First-principles data

formula; symmetry; system; experimental value; theory; remark; result
Ba2 Sb1; Pnma; -; -; DFT (PBE); -; mean density of states in a window of roughly ±0.4 eV centred on E_F 0.944 states/eV per atom
Co1 Fe2 Ni1; Pmma; under biaxial strain of +2% in the (010) plane; -; SevenNet-l3i5 (machine-learned potential); -; cell volume per atom 11.5 Å³ per atom
WMo3S6Se2; Cm; at 6 GPa; -; r2SCAN+rVV10; doubtful; electron band mass 0.49 m₀
chalcopyrite AgInSe2; -; under biaxial strain of +2% in the (001) plane; unstrained AgInSe2 (I-42d): highest zone-centre phonon 219 cm⁻¹ (single crystal, polarised far-infrared reflectivity at room temperature); DFT (PBEsol); without LO-TO splitting; highest-frequency Γ mode without LO–TO splitting 203 cm^-1
NiCu2Hg; P4/mmm; -; -; DFT-LDA; -; frequency of the lowest Γ-point optical mode (negative values denote imaginary frequencies) 107.1 cm^-1
Mo5 Ti1; P4/mmm; -2% [100] uniaxial strain; -; EAM (force field); -; cell volume per atom 15.7 Å³ per atom
Sb2SeTe2; -; sheet, +1.5% biaxial strain in its plane; -; PET-OMat-S (machine-learned potential); without LO-TO splitting; highest-frequency Γ mode without LO–TO splitting 167 cm^-1
TiSnTe4; P3m1; -; -; DFT (PBEsol); doubtful: it includes the strain energy of another functional's geometry; formation energy per atom -0.35 eV atom⁻¹